{"formula": "Sc4AlInN6", "sg": "C2/m", "case": "(010) surface, 4.7 Å film", "xc": "PBEsol", "surface energy γ [J m-2]": 3.1}
{"formula": "Be₂BiI", "sg": "P3m1, No. 156", "case": "(112̄0) surface plane, 4.1 Å thick film", "xc": "HSE06+D3(BJ)", "remark": "doubtful: the cells may differ in a second way, such as a distortion that only some of them made, so their differences needn't come from the stated change", "computed smallest direct gap [eV]": 2.995}
{"formula": "In₂CTe", "sg": "R3m, No. 160", "case": "(112̄0) surface plane, 3.9 Å thick film", "xc": "PBEsol", "ionization potential (IP) [eV]": 5.0}
{"formula": "ordered Ge₀.₄Si₀.₆", "sg": "P1̄, No. 2", "case": "As replacing Ge (As_Ge) (next to 2 Ge and 2 Si), 1 out of 16", "xc": "PET-MAD-S 1.6 (machine-learned potential)", "substitution energy [eV]": 0.2}
{"formula": "TaNbB2", "sg": "Amm2", "case": "Cl substituting for B (site 1 of 2), 12.5% Cl", "xc": "r2SCAN", "near-Fermi-level density of states (DOS, window half-width ≈ 0.4 eV) [states/eV per atom]": 0.364}
{"formula": "cobalt titanate", "sg": "R3̄, No. 148", "xc": "PBE", "largest single-site spin moment (m_max) [μ_B]": 2.446, "expt.": "ordered moment = 3.08 μB (for Co, at 1.5 K, by neutron diffraction, on a powder)"}
{"formula": "Ga₂AlAs₃", "sg": "I4̄m2, No. 119", "case": "(1 0 0) surface plane, 6.1 Å thick film", "xc": "PBE", "E_vac − E_CBM [eV]": 4.8}
{"formula": "ReRuB₄", "sg": "P6̄m2, No. 187", "case": "neutral missing B atom (V_B) (site 1 of 2), 24-site supercell, all Δμ = 0 relative to the elemental phases", "xc": "PET-OMat-S (machine-learned potential)", "energy of formation [eV]": 1.9}
{"formula": "ordered AlP₀.₈As₀.₂", "sg": "I4̄, No. 82", "case": "neutral Al on the As site (Al_As), supercell of 40 atoms", "xc": "r2SCAN", "average outward displacement of the defect's nearest neighbors [Å]": 0.114, "maximum host-atom displacement [Å]": 0.173}
{"formula": "Cs₂HF", "sg": "R3̄m, No. 166", "xc": "SevenNet-0+D3(BJ) (machine-learned potential)", "bulk modulus [GPa]": 12}
{"formula": "CoPdNi₂", "sg": "C2/m, No. 12", "case": "(0 1 0) surface plane, 3.9 Å thick film", "xc": "PBE", "surface energy γ [J m-2]": 2.0}
{"formula": "Ti₂HfCN₂", "sg": "Imm2, No. 44", "case": "Zr replacing Ti (Zr_Ti) (site 2 of 2), 1 out of 10", "xc": "r²SCAN+rVV10", "remark": "doubtful: it includes the strain energy of another functional's geometry", "substitution energy [eV]": 0.1}
{"formula": "ordered GaP₀.₅As₀.₅", "sg": "P3m1, No. 156", "xc": "PBEsol", "formation energy per atom [eV atom⁻¹]": -0.3}
{"formula": "H8AsPF2", "sg": "Cm", "xc": "r²SCAN+D3(BJ)-ATM", "remark": "doubtful", "harmonic mean of the directional hole effective masses [m0]": 4.775}
{"formula": "nickel diarsenide", "sg": "Fm3̄m, No. 225", "case": "(3 1 1) surface plane, 8.8 Å thick film", "xc": "PBE", "surface energy γ [J m-2]": 0.8}
{"formula": "hexagonal tungsten trioxide", "sg": "P6/mmm, No. 191", "case": "(112̄0) surface plane, 12.3 Å thick film", "xc": "HSE06", "E_vac − E_CBM [eV]": 6.4, "expt.": "WO3 (P21/c): electron affinity = 6.4 eV"}
{"formula": "TiNiCuZn", "sg": "P4mm, No. 99", "case": "Fe replacing Ni (Fe_Ni), x_Fe = 12.5%", "xc": "LDA", "near-Fermi-level density of states (DOS, window half-width ≈ 0.4 eV) [states/eV per atom]": 0.763}
{"formula": "Cu₃In₂AlO₆", "sg": "C2/m, No. 12", "case": "(1 0 0) surface plane, 21.1 Å thick film", "xc": "SCAN", "E_vac − E_CBM [eV]": 5.5}
{"formula": "Zr₂CN", "sg": "P4/nmm, No. 129", "case": "neutral C self-interstitial (Cᵢ), 32-site supercell, all Δμ = 0 relative to the elemental phases", "xc": "PBEsol", "energy of formation [eV]": 4.2}
{"formula": "HfSc₃N₄", "sg": "Pm3̄m, No. 221", "case": "O replacing N (O_N) (next to 2 Hf and 4 Sc), 1 out of 16", "xc": "LDA", "remark": "doubtful: it includes the strain energy of another functional's geometry", "substitution energy [eV]": -2.3}
{"formula": "boron nitride", "case": "(10-10) film, approximately 9 Å thick", "xc": "PBEsol", "ionization potential (IP) [eV]": 6.4}
{"formula": "hexagonal rhenium diboride", "sg": "P6₃/mmc, No. 194", "case": "Mo replacing Re (Mo_Re), x_Mo = 25%", "xc": "LAK", "near-Fermi-level density of states (DOS, window half-width ≈ 0.4 eV) [states/eV per atom]": 0.255}
{"formula": "Li3La3Si4", "sg": "Amm2", "xc": "PBE", "computed band gap Eg [eV]": 0.0}
{"formula": "ditantalum silicide", "sg": "I4/mcm, No. 140", "xc": "PBEsol", "computed band gap Eg [eV]": 0.0, "expt.": "band gap = 0 eV (metallic, no gap)"}
{"formula": "ordered PbS₀.₅Se₀.₅", "sg": "R3̄m, No. 166", "case": "(112̄0) surface plane, 10.6 Å thick film", "xc": "CHGNet 0.3.0 (machine-learned potential)", "surface energy γ [J m-2]": 0.2}
{"formula": "SnSi4C5", "sg": "R3m", "case": "B substituting for Si (site 2 of 4), 1 in 12", "xc": "PBE", "unit-cell parameter a [Å]": 3.163, "unit-cell edge length c [Å]": 39.26, "⟨dNN⟩ (dopant site, 4-fold coordination) [Å]": 1.792, "atomic volume change ΔΩ/Ω0 [%]": -2.288}
{"formula": "Mg₂SnSiN₄", "sg": "C2, No. 5", "case": "Ge replacing Si (Ge_Si), 1 out of 4", "xc": "PBE", "remark": "doubtful: it includes the strain energy of another functional's geometry", "substitution energy [eV]": 2.4}
{"formula": "ZrTiN2Cl2", "sg": "P2/m", "case": "sheet, 1 layer", "xc": "HSEsol", "remark": "doubtful: the step to a band edge, which was taken from another method's bands, may not hold here", "computed smallest direct gap [eV]": 2.592}
{"formula": "CoAg", "sg": "P-6m2", "case": "(11-20) surface, 8.1 Å film", "xc": "LDA", "magnetization M [Bohr magnetons per atom]": 0.8}
{"formula": "beta-germanium nitride", "case": "neutral missing N atom (V_N) (site 1 of 2), supercell of 28 atoms", "xc": "WC", "remark": "doubtful", "total magnetization of the cell [μ_B]": 0.386, "largest single-site spin moment (m_max) [μ_B]": 0.091}
{"formula": "Sn₄As₃", "sg": "R3̄m, No. 166", "xc": "MACE-MPA-0 (machine-learned potential)", "formation energy per atom [eV atom⁻¹]": -0.1}
{"formula": "HfSSe", "sg": "P2/m", "case": "neutral Hf vacancy (next to 2 S and 4 Se), 24-atom cell, from the pure elements", "xc": "PBE+D3(BJ)", "energy of formation [eV]": 7.8}